Crystal, Space group, System, Method, Remark, Result, observed
ordered Sn1.5Ge0.5SiN4, #6, +1.6% (010) biaxial strain, PBE0@PBE, -, calculated band gap 2.9 eV, -
Sn2MgO3, -, 2D sheet, DFT-LDA, -, mean electron effective mass 0.86 m_e, -
Hg3PbSeTe3, #123, pressurized to 4.5 GPa, DFT (PBEsol), -, lattice constant a 5.937 Å; lattice constant c 5.843 Å; density 10.24 g/cm³; mean distance to the nearest neighbour 2.922 Å; shortest distance from Se to its first shell of neighbours 2.922 Å; longest distance from Se to its first shell of neighbours 2.969 Å, -
beta-Si3N4, P63/m, +0.8% biaxial strain in the (0001) plane, DFT (PBEsol), -, volume 11 Å³/atom, "unstrained Si3N4 (P63/m): volume = 10.40 Å³/atom (295 K, diffraction)"
Sn3ZnO4, #123, -, rev-vdW-DF2, -, density 5.982 g/cm³; mean distance to the nearest neighbour 2.170 Å; lattice constant a 3.402 Å; lattice constant c 11.64 Å; mean distance from the Zn site to its 2 nearest neighbours 1.900 Å, -
InAl2P2As, P3m1, -, hybrid DFT (HSE06), -, calculated smallest direct gap 2.547 eV, -
ordered Zr0.5Ti0.5CoP, #115, -, r2SCAN+rVV10, -, formation energy -1.0 eV/atom, -
Y4Sb2Se3, P-43m, -, DFT (r2SCAN), doubtful: the gap is so narrow that the bands may be inverted, mean electron effective mass 0.14 m_e, -
ordered CuBr0.5I0.5, #26, at the lattice parameters of Cu2ClI, DFT (PBEsol), -, calculated band gap 0.8 eV, -
SnGeSi4P8, Pm, -, PBEsol+D3(BJ), -, density of states within about 0.4 eV of the Fermi level 0.204 states/eV per atom, -
Mg2Ca2OF6, #59, -2% (001) biaxial strain, DFT (PBEsol), -, "energy relative to the unstrained cell 5.890 meV/atom; mean in-plane stress, positive in tension -3.446 GPa", -
potassium hexafluoroantimonate(V) (KSbF6), #132, -, DFT (PBEsol), doubtful, hole mass (harmonic mean over directions) 6.364 m_e, -
6H-barium titanium oxide, -, uniaxially strained by -1% along [1-100], PET-MAD-S 1.6 (machine-learned potential), without LO-TO splitting, highest zone-center phonon frequency 782 cm-1, "unstrained BaTiO3 (P4mm): highest zone-centre phonon = 515 cm⁻¹ (single crystal, Raman)"
CaHgAs, P63/mmc, -, DFT (PBE), doubtful, density of states within about 0.2 eV of the Fermi level 0.431 states/eV per atom, -
ordered Mg0.25Cd0.25Zn0.5O, #160, -, DFT (PBEsol), -, hole mass (harmonic mean over directions) 0.528 m_e, -
TaMnRhAl, F-43m, -, DFT (PBE), without LO-TO splitting, highest zone-center phonon frequency 302 cm-1, -